With HLE17, we obtain for GeHfN₂O (I4mm, no. 107) (remark: doubtful: the gap is so narrow that the bands may be inverted) a m_e* of 0.18 mₑ. With GGA-PBEsol, we obtain for AgCdSr₂ (Amm2, no. 38) (on the lattice of Sr2AgZn) a lowest Γ-point phonon frequency excluding acoustic modes (imaginary reported as negative) of 69.00 cm^-1. Calculations on TaRuIrCo (Pmmm) with LAK yield a DOS within ~0.2 eV of E_F of 0.740 states/eV per atom and an avg. Fermi velocity v_F of 4.079 10⁵ m/s. Calculations on Al2GeO5 (Cmcm) with MACE-MPA-0 (machine-learned potential) yield a bulk elastic modulus of 186 GPa. With r²SCAN, we obtain for BiLaNi (F4̄3m, no. 216) (+2.4% shear strain between [001] and [110]) a calculated direct gap E_g,dir of 0.815 eV. Calculations on AgLa₄LiMg₆ (Fmm2, no. 42) with HSEsol yield a DOS within ~0.4 eV of E_F of 0.612 states/eV per atom. With DD-r2SCANH, we obtain for Al4BP5 (R3m) a calculated energy gap of 2.05 eV. With HSE, we obtain for ordered SrS₀.₂₅Se₀.₇₅ (P4/mmm, no. 123) a calculated direct gap E_g,dir of 3.137 eV. With HLE16, we obtain for Sc2GaN3 (I4/mmm) a calculated direct gap E_g,dir of 0.853 eV. With DFT-LDA, we obtain for Cd₅PbSe₆ (R3, no. 146) a calculated energy gap of 0.37 eV. Calculations on Cu₂MgS₄Si (Pmn2₁, no. 31) (-3.6% biaxial strain in the (010) plane) with HSE06+BSE yield a refractive index n at 589 nm with electron-hole interaction of 2.653. In experiments on AlO4P (phase not stated), the density is 2.56 g/cm³ (296 K). With r²SCAN, we obtain for AlO₄P (Cmmm, no. 65) a D_calc of 4.216 g/cm3, an average nearest-neighbor distance ⟨d_NN⟩ of 1.717 Å, a lattice parameter a of 5.776 Å, a unit-cell parameter b of 6.195 Å, a c-axis lattice parameter of 2.684 Å and an avg. NN distance at the P site (6 neighbors) of 1.721 Å. Calculations on GaCl2I (C2/m) with MACE-MPA-0+D3(BJ) (machine-learned potential) (remark: without LO-TO splitting) yield a highest optical phonon frequency at Γ of 401 cm^-1. Calculations on Co2HfSi2 (I4/mmm) (+3% biaxial strain in the (100) plane) with GGA-PBEsol yield a volume of 13.4 Å³/atom. Calculations on NaMgP (P-6m2) with GGA-PBEsol yield a volume of 23.7 Å³/atom. With GAM, we obtain for NaGeCl3 (R3c) (+2.25% biaxial strain in the (0001) plane, other dimensions held) a lowest Γ-point phonon frequency excluding acoustic modes (imaginary reported as negative) of 40.70 cm^-1, a mean high-frequency relative permittivity of 2.702, an orientationally averaged refractive index in the long-wavelength limit of 1.644 and a birefringence n_∥ − n_⊥ relative to the optic axis of -0.034. When LiSH (Ama2) is measured, the volume is 15.90 Å³/atom (diffraction). Calculations on LiSH (Ama2) with PBEsol+D3(BJ) (remark: doubtful: it relaxed to a cell whose proportions differ from the given one's by over 8%) yield a volume of 14.4 Å³/atom. Calculations on La4BiAsSb2 (P2/m) with HSE (remark: without LO-TO splitting) yield a highest optical phonon frequency at Γ of 155 cm^-1. Calculations on BiO₅SbSi (Cm, no. 8) with CAM-B3LYP (remark: doubtful: it includes the strain energy of another functional's geometry) yield a mixing enthalpy with respect to Cmc21 Bi₂SiO₅ and Cmc21 Sb₂SiO₅ of 3.474 meV per atom. With GGA-PBEsol, we obtain for HfTa₃W₂ (P4/mmm, no. 123) a volume of 17.5 Å³/atom. Calculations on In₄N₃P (P4̄3m, no. 215) with r²SCAN yield a D_calc of 6.195 g/cm3, an average nearest-neighbor distance ⟨d_NN⟩ of 2.239 Å, a lattice parameter a of 5.225 Å and an avg. NN distance at the In site (4 neighbors) of 2.267 Å. Calculations on AgIrNi₂ (R3̄m, no. 166) with PET-OMat-S (machine-learned potential) yield a lowest Γ-point phonon frequency excluding acoustic modes (imaginary reported as negative) of 64.38 cm^-1. Calculations on PdY (Cmcm, no. 63) (on the lattice of YNi) with MACE-MPA-0 (machine-learned potential) (remark: without LO-TO splitting) yield a highest optical phonon frequency at Γ of 201 cm^-1. Calculations on Al₃CuTi₂ (Pm, no. 6) with BLYP yield a DOS within ~0.2 eV of E_F of 0.548 states/eV per atom.